Calculated properties

r²SCAN gives AgZnInSe3 (P1) a lattice constant a of 4.155 Å, a lattice constant b of 6.019 Å, a lattice constant c of 7.269 Å, a density of 5.550 g/cm³, a mean distance to the nearest neighbour of 2.500 Å and a mean distance from Se to its 4 nearest neighbours of 2.575 Å.
PET-OMAD-S (machine-learned potential) predicts that Ge5SSe3Te (R3m) (remark: without LO-TO splitting) has a highest zone-center phonon of 243 cm⁻¹.
MACE-MPA-0 (machine-learned potential) gives ScPtRhIn (F-43m) a lowest optical phonon at the zone centre (negative if imaginary) of 102.7 cm⁻¹.
HSE12s predicts that La5Ag (P4/mmm) has a volume of 35.9 Å³ per atom.
vdW-DF-cx gives PoGa2S4 (I4/m) (+3.6% biaxial strain in the (001) plane, other dimensions held) a calculated band gap of 1.59 eV.
r²SCAN predicts that zinc-blende AlSb ([110]–[001] shear strain: +0.75%) has a lowest optical phonon at the zone centre (negative if imaginary) of 313.2 cm⁻¹.
r²SCAN gives SnSiO4 (I-4) (-1.2% uniaxial strain along [100]) a calculated band gap of 3.94 eV.
SCAN gives SrCaAu2 intermetallic (Amm2) (remark: doubtful: it includes the strain energy of another functional's geometry) a formation energy of -0.95 eV per atom.
PET-MAD-S 1.6 (machine-learned potential) gives Ag2RaSiS4 (I-42m) a volume of 24.3 Å³ per atom.
optB88-vdW gives WMo2S2Se4 (Cm) (+2.4% uniaxial strain along [010], other dimensions held) a calculated smallest direct gap of 1.219 eV.
PBEsol predicts that MgZn2S2Se (I-4m2) has a formation energy of -0.96 eV per atom.
PBEsol gives PbTe2 (lead telluride) (I4/mcm) ([110]–[001] shear strain: +4.5%) a lowest optical phonon at the zone centre (negative if imaginary) of -30.80 cm⁻¹.
PET-OMAD-S (machine-learned potential) gives AuInSn (P42/mmc) a formation energy of -0.20 eV per atom.
PBEsol gives W5Pt (Cmmm) an elastic Debye temperature of 279.3 K.
r²SCAN+D3(BJ) gives AuAlSe2 (Pccm) a formation energy of -0.63 eV per atom.
HISS gives BaSr2Cd intermetallic (I4/mmm) a volume of 48.2 Å³ per atom.
optPBE-vdW predicts that Zn2SnPbSb4 (zinc tin lead antimonide) (I-4) (under 3 GPa pressure) has a density of states within about 0.2 eV of the Fermi level of 0.086 states/eV per atom.
r²SCAN+D3(BJ) predicts that Au3TaSeTe3 (R3m) has a formation energy of -0.23 eV per atom.
vdW-DF-cx gives Sr2ZnAs2 (P3m1) (remark: without LO-TO splitting) a highest zone-center phonon of 192 cm⁻¹.
vdW-DF-cx predicts that CdP2 (cadmium phosphide) (I4122) (constrained to the CdAs2 lattice) has a calculated band gap of 0.23 eV. Measurements on unstrained CdP2 (P43212) find a band gap of 2.02 eV (single crystal, 293 K).
r²SCAN gives LiIn3 intermetallic (I4/mmm) a formation energy of -0.19 eV per atom.
optPBE-vdW predicts that Ir5Co (P4/mmm) has a magnetic moment of 0.22 μB per atom.
PBEsol predicts that Zn3Sn2S3Se2 (R3m) (at 2 GPa) has a volume of 19.3 Å³ per atom.
PET-OMat-S+D3(BJ) (machine-learned potential) predicts that CsK3H4 (cesium potassium hydride) (I4/mmm) has an elastic constant C44 of 8.16 GPa, a Poisson's ratio (Hill average) of 0.211, a longitudinal speed of sound in a polycrystal of 3.534 km/s, a transverse speed of sound in a polycrystal of 2.139 km/s and an elastic Debye temperature of 242.0 K.